Computed values

Compound	Symmetry	System	Method	Result	experimental value
MgHgZn2S4	I-42m	-	r2SCAN+rVV10	density 4.67 g/cm³; energy above competing phases 41 meV/atom; cohesive energy 3.21 eV/atom	-
zirconium monoarsenide	Fm3̄m	no spin	r2SCAN	volume 20.3 Å³ per atom	ZrAs (P63/mmc): volume 20.16 Å³/atom (diffraction)
Ga₂TeS₂	I4₁md	(110)-oriented surface	r2SCAN	ionization potential 5.73 eV	-
CaNiSi	P4/nmm	-	r2SCAN	density 3.82 g/cm³; energy above competing phases 15 meV/atom; cohesive energy 4.38 eV/atom; states at Fermi level 0.64 per eV per atom	-
GaAl₇N₈	Cm	-	a calculation of effective masses (r2SCAN on HSE06's structure, without spin-orbit coupling)	density-of-states mass of the electrons 0.30 mₑ; density-of-states mass of the holes 1.72 mₑ; mean hole mass 1.04 mₑ; electrons' least distance to the next band, among the states near their edge 1.00 eV; electron mass in the lightest direction 0.30 mₑ; electron mass in the heaviest direction 0.32 mₑ	-
SrMg₂O₃	Immm	point defect Beᵢ	the study of a defect (r2SCAN, against HSE06's band edges)	defect's formation energy in mid-gap, under the growth that favours it 0.56 eV; interstitial's formation energy in mid-gap, from its element 0.41 eV	-
Rb2NaAu2	Immm	-	r2SCAN	bulk modulus 12 GPa	-
A15 Ta₃Au	-	-	r2SCAN+rVV10	bulk modulus 220 GPa	-
Mg₃Ga₂Ge₃	Pnma	(203)-oriented surface	r2SCAN	work function 3.86 eV	-
Be7PbSn8As16	I-4	-	r2SCANh	formation energy -0.17 eV per atom	-
PdRh₂Nb₄Se₁₂	C2/m	-	r2SCAN+rVV10	net magnetic moment 0.00 μB per atom	-
Cs₂Hg₃Se₄	Ibam	(010)-oriented surface	r2SCAN+rVV10	surface energy 0.26 J/m²	-